crystal, method, volume [Å³ per atom], observed
wakefieldite (yttrium orthovanadate), GGA-PBEsol, 13.1, volume = 13.28 Å³/atom (diffraction)